DFT results

At the DFT-r2SCAN level, the titanium tungsten aluminum carbide TiW2AlC2 (P6_3/mmc, no. 194) (+3% biaxial strain in the (0001) plane, other dimensions held) shows an average DOS within approximately ±0.4 eV of the Fermi level of 0.449 states/eV per atom, an elastic strain energy of 38.20 meV/atom and a mean in-plane normal stress in the tension-positive convention of 15.70 GPa. At the OFR2 level, In2AsSb2P5 (I-4m2, no. 119) (on the lattice of In2AsAl2P5) shows an average DOS within approximately ±0.2 eV of the Fermi level of 0.470 states/eV per atom. According to sX-LDA, C16H30Si2 (P-1, no. 2) (at 0.5 GPa) has a calculated band-gap energy of 4.41 eV. At the GFN1-xTB (tight binding) level, wurtzite AlP (-2.25% biaxial strain in the (0001) plane) shows an average volume per atom of 20.8 Å³/atom. At the DFT-r2SCAN level, Hg4Zn2S3Te3 (P3m1, no. 156) (at 6 GPa) shows a ΔV/V0 of -9.007 %. At the optB88-vdW level, SnGeSi4N8 (Pm) (+1% uniaxial strain along [100]) shows a harmonic average of the effective mass of holes over crystal directions of 1.257 mₑ. At the SevenNet-0 (machine-learned potential) level, intermetallic ScPtAu7 (Imm2, no. 44) shows a lowest ω_opt(Γ) (< 0 if imaginary) of 45.32 cm^-1. At the MACE-MPA-0 (machine-learned potential) level, hcp Cu (+4.5% biaxial strain in the (0001) plane) shows an elastic strain energy of 33.44 meV/atom and a mean in-plane normal stress in the tension-positive convention of 8.791 GPa. At the DFT-HSE06 level, Lu3Ga2Al2N7 (R3m) shows an average volume per atom of 10.8 Å³/atom. At the DFT (LDA) level, the gold aluminum sulfide AuAlS2 (R3m, no. 160) shows an extinction coefficient k at 193 nm of 2.295. At the DFT-r2SCAN level, NpCuPO (P4/nmm, no. 129) (+1.6% uniaxial strain along [001]) shows an average DOS within approximately ±0.2 eV of the Fermi level of 0.910 states/eV per atom, a DOS spin polarization near EF of 92.26 % and a largest on-site spin moment of 3.238 μ_B. Experiment gives AsS (realgar, P21/c) at ambient pressure a band gap of 2.5 eV. According to HSE06+D3(BJ), AsS (P6_3/mmc, no. 194) (at 4.5 GPa) has a calculated band-gap energy of 0.00 eV. According to r²SCAN+SOC, the ruthenium iridium oxide Ru2IrO6 (P-3m1, no. 164) has a calculated band-gap energy of 0.00 eV. According to DFT-PBEsol, orthorhombic ZnSiN2 (Pna2_1, no. 33) (+4.5% shear strain between [001] and [100]) has a harmonic average of the effective mass of holes over crystal directions of 1.220 mₑ, an elastic strain energy of 6.149 meV/atom and a stress in shear of 4.249 GPa. At the DFT-r2SCAN level, InAlPAs (P3m1) (+3% uniaxial strain along [1-100], other dimensions held) shows an electron effective mass m* of 0.12 mₑ. According to DFT-PBEsol, the magnesium cadmium zinc selenide MgCdZn3Se5 (Imm2, no. 44) has an average volume per atom of 24.2 Å³/atom. According to DFT-PBEsol, Cd2Mg4S5Se (P3m1, no. 156) (+4.5% shear strain between [11-20] and [0001]) has a harmonic average of the effective mass of holes over crystal directions of 0.439 mₑ, an elastic strain energy of 2.257 meV/atom and a stress in shear of 0.672 GPa. According to vdW-DF2, the strontium scandium niobium oxide Sr2ScNbO6 (P4/mbm, no. 127) (remark: doubtful) has a harmonic average of the effective mass of holes over crystal directions of 1.076 mₑ. According to DFT-PBEsol, the iron chromium sulfide Fe2Cr3S8 (R3m, no. 160) (remark: doubtful) has an average DOS within approximately ±0.4 eV of the Fermi level of 0.555 states/eV per atom, a DOS spin polarization near EF of 55.38 % and a largest on-site spin moment of 2.790 μ_B. At the DFT (LDA) level, Mg3GaSn4 (Pmmm) (-0.5% biaxial strain in the (001) plane) shows an average DOS within approximately ±0.2 eV of the Fermi level of 0.433 states/eV per atom. According to DFT-r2SCAN, intermetallic La3Cu (Imm2, no. 44) has a density of 6.588 g/cm3, a ⟨dNN⟩ of 3.051 angstrom, a lattice constant a of 3.681 angstrom, a b lattice parameter of 11.37 angstrom, a c lattice constant of 5.784 angstrom and a minimum nearest-neighbour distance for Cu of 3.042 angstrom. According to v2-sregTM, Ca2N2Br (C2/c, no. 15) (+1% biaxial strain in the (010) plane) (remark: doubtful: the average over energy may be far from the value at the Fermi level itself, and can even change the other way) has an average DOS within approximately ±0.2 eV of the Fermi level of 0.389 states/eV per atom. Experimentally, Au3In (Pmmn) has a = 4.746, b = 5.864, c = 5.168 Å (X-ray diffraction, on the paper's own axes). At the DFT-r2SCAN level, Au3In (Pmmn) shows a lattice constant a of 4.698 angstrom, a b lattice parameter of 6.025 angstrom, a c lattice constant of 5.214 angstrom, a density of 15.88 g/cm3, a ⟨dNN⟩ of 2.915 angstrom and a smallest first-neighbour distance of indium of 2.914 angstrom. At the DFT-PBEsol level, the strontium titanium bismuth selenide Sr2TiBiSe6 (R-3, no. 148) shows a formation energy per atom of -1.08 eV per atom.